Computed values

1. AIS (AgInS2) (space group R-3m): WC volume 19.5 Å³ per atom [experiment: volume 19.76 Å³/atom (diffraction)]
2. rock salt mercuric telluride: HSE12s calculated band gap 0.00 eV [experiment: HgTe (F-43m): band gap 0 eV (a semimetal, at an unstated temperature)]
3. BaSr3In4As2P2 (space group I4mm), superlattice, 1/1 stacking: PET-MAD-S 1.6 (machine-learned potential) elastic constant C44 13.87 GPa, highest zone-centre vibration of the computed cell 301.5 cm⁻¹, Poisson's ratio (Hill average) 0.261, longitudinal speed of sound in a polycrystal 3.580 km/s, transverse speed of sound in a polycrystal 2.037 km/s, elastic Debye temperature 214.4 K
4. SiGeSe2S2 (space group P1), 1 + 1 superlattice: rVV10 mean electron effective mass 0.77 electron masses
5. TaTi (space group P4/nmm), superlattice, 4/4 stacking: WC density of states within about 0.4 eV of the Fermi level 1.750 states/eV per atom
6. Ca2Mn2SbAsH2 (space group P4mm), superlattice, 1/1 stacking: PBEsol+DMFT (remark: not the ground state) largest lasting moment of a d shell in the paramagnet 2.633 μB, largest instantaneous moment of a d shell 3.047 μB
7. pyrite-type ruthenium ditelluride: HSE06 calculated band gap 0.75 eV [experiment: band gap 0.39 eV (single crystal, optical absorption)]
8. Co2CuPtNi2Si6 (space group Pc), 2 + 2 superlattice: PBEsol formation energy -0.38 eV per atom
9. Pd2AgSn (space group Fm-3m): vdW-DF3-opt2 density of states within about 0.4 eV of the Fermi level 0.397 states/eV per atom
10. LiCuGeSe3 (space group P1), superlattice, 1/1 stacking: PBEsol mean distance from Li to its 4 nearest neighbours 2.484 Å
11. GdIr3C (space group Pm-3m): r2SCAN largest spin moment on one atom 6.783 μB
12. Nb5V5Cr2 (space group Pmmm), 1 + 1 superlattice: r2SCAN density 7.601 g/cm³, mean distance to the nearest neighbour 2.624 Å, lattice constant a 3.127 Å, lattice constant b 4.215 Å, lattice constant c 13.64 Å, mean distance from V to its 8 nearest neighbours 2.697 Å